Simulation summary

Crystal  Space group  Case  Functional  Remark  Result  experiment
rhombohedral Hg4SeTe3  R3m, No. 160  -  r²SCAN  -  wavenumber of the lowest-lying optical phonon at the Brillouin zone centre (negative if imaginary) 16.39 cm⁻¹  -
rhombohedral lanthanum scandium oxide (LaSc3O6)  R3, No. 146  -  PBEsol  without LO-TO splitting  top zone-centre optical mode 657 cm⁻¹  -
tetragonal InZn2 intermetallic  I4/mmm, No. 139  -  PET-OMat-S (machine-learned potential)  without LO-TO splitting  top zone-centre optical mode 123 cm⁻¹  -
monoclinic HgSbP  Cm, No. 8  uniaxial [010] strain of -1.6%  HSE06+D3(BJ)  -  density of states within about 0.2 eV of the Fermi energy 0.026 states/eV per atom  -
orthorhombic cadmium beryllium telluride (CdBe3Te4)  Pmm2, No. 25  -  HSE06  -  electron band mass 0.44 m_0  -
hexagonal LaCu2Sn3 intermetallic  P6/mmm, No. 191  -  HSEsol  -  calculated E_gap 0.0 eV  -
rhombohedral MgSn5 intermetallic  R32, No. 155  -  PBEsol  -  bulk resistivity × MFP, c direction 10.06 10⁻¹⁶ Ω m²  -
tetragonal B5N2P2As  I-4m2, No. 119  -  PET-OMat-S (machine-learned potential)  -  wavenumber of the lowest-lying optical phonon at the Brillouin zone centre (negative if imaginary) 164.1 cm⁻¹  -
ScGaN2  C2/m  on the lattice of ScInN2  HSE06  -  calculated E_gap 1.9 eV  -
orthorhombic titanium vanadium boride (TiVB4)  Immm, No. 71  -  HISS  -  density of states within about 0.2 eV of the Fermi energy 0.219 states/eV per atom  -
Rh3Pt3Au2Zn4  I4/mmm  -2.4% uniaxial strain along [001]  PBEsol  -  cell volume per atom 14 Å3/atom  -
hexagonal molybdenum tantalum aluminum carbide (MoTaAlC)  P63mc, No. 186  -  r²SCAN+SOC  -  formation energy from the elements -0.4 eV/atom  -
rhombohedral cobalt nickel germanide (CoNiGe4)  R-3m, No. 166  under 7.5 GPa pressure  HSE06  -  cell volume per atom 14 Å3/atom  -
tetragonal rubidium hexabromotitanate(IV)  I4/m, No. 87  cell parameters taken from Rb2ZrBr6  evGW0@r²SCAN  -  calculated direct gap Eg,dir 4.385 eV  -
monoclinic lead(II) chloride  P21/m, No. 11  -  vdW-DF2  -  cell volume per atom 32 Å3/atom  PbCl2 (Pnma): volume = 25.91 Å³/atom (diffraction)
orthorhombic La2S2Se  Immm, No. 71  -  PBEsol  -  cell volume per atom 32 Å3/atom  -